How well do first-principles methods describe YbPt2Si (Pnma)?

Volume: expt.: 16.80 Å³/atom (298 K, diffraction) | calculated: r2SCAN 17.24 Å³/atom